DFT results

* KMg4Sb3 (P4/mmm), at 2 GPa: EV93 calculated minimum direct energy gap 1.090 eV
* BaHfS3 (R-3c): r2SCAN calculated minimum direct energy gap 1.513 eV
* Nb2TiBaO8 (C2/m, #12): PBEsol calculated minimum direct energy gap 3.070 eV
* MgSnP2O8 (C2/m), -1.5% biaxial strain in the (100) plane: DD-RSH-CAM calculated minimum direct energy gap 7.536 eV
* ordered Cs0.75Rb0.25Au (Pm-3m, #221): HSE06 calculated minimum direct energy gap 2.308 eV
* chalcopyrite MgSiAs2 (I-42d, #122), +1.6% biaxial strain in (100), no Poisson relaxation: EV93 calculated minimum direct energy gap 1.717 eV; vs measured: unstrained MgSiAs2 (I-42d): band gap = 1.83 eV
* scheelite-type MoCaO4: HSE06 calculated minimum direct energy gap 5.066 eV; vs measured: band gap = 4.76 eV (single crystal, optical absorption edge)
* AsSeBr (R3m, #160): PBEsol+D3(BJ) calculated minimum direct energy gap 1.104 eV